First-principles data

compound; space group; case; theory; result; measured
AlGe2Hf2; P4/mbm; -; DFT-PBE; "density 9.67 g/cm³; energy above competing phases 163 meV/atom; cohesive energy 5.13 eV/atom; states at Fermi level 0.51 per eV per atom"; -
KReO2F4; P-421m; -; r2SCAN+rVV10; volume 17.2 Å³ per atom; -
Cs2S3Si; C2/m; -; r2SCANh; volume 33.7 Å³ per atom; -
CrFe3O8Zn2; R-3m; -; r2SCAN+U; "largest atomic moment 4.01 μB; magnetisation 0.94 T; lead of parallel spins over the best other order -28 meV per magnetic atom"; -
Cs2Mo3O12Zr; R32; -; DFT (r2SCAN); formation energy -2.48 eV per atom; -
KBaRuO4; P4/nmm; -; r2SCAN+rVV10; calculated least direct gap 0.48 eV; -
BaMg(CO3)2 (barium magnesium carbonate); R-3c; -; DFT-PBE; volume 12.7 Å³ per atom; BaMg(CO3)2 (R32): volume = 12.19 Å³/atom (diffraction)
AlCsO4Ti; R3m; -; DFT (r2SCAN); "density 3.25 g/cm³; energy above competing phases 61 meV/atom; cohesive energy 5.92 eV/atom"; -
AgRb2S4Ta; Fddd; -; HSEsol; calculated band gap 3.47 eV; -
K3O3Rh; P-1; double counting: following, kelvin: 1200; PBEsol+DMFT at 1200 K; magnetic ions' share of the states at the poorer edge of the gap by DMFT, taken as 0 if there is no gap or a wide band sets it 58 %; -
ZrI3 (zirconium triiodide); P-62c; -; hybrid DFT (HSE06); calculated band gap 1.27 eV; -
KO2Tl; R-3m; -; hybrid DFT (HSE06); calculated band gap 2.08 eV; -
Fe2SiSe4; Pnma; -; DFT (r2SCAN); formation energy -0.39 eV per atom; -
Cl6Cu2Zr; C2/m; -; DFT (r2SCAN); "density 3.15 g/cm³; cohesive energy 3.80 eV/atom"; -
V2FePt3; Cmmm; -; DFT (r2SCAN); net magnetic moment 0.00 μB per atom; -
CaMn2O6Ti; R3; -; DFT-PBE; "largest atomic moment 3.72 μB; magnetisation 0.00 T; lead of parallel spins over the best other order -45 meV per magnetic atom"; -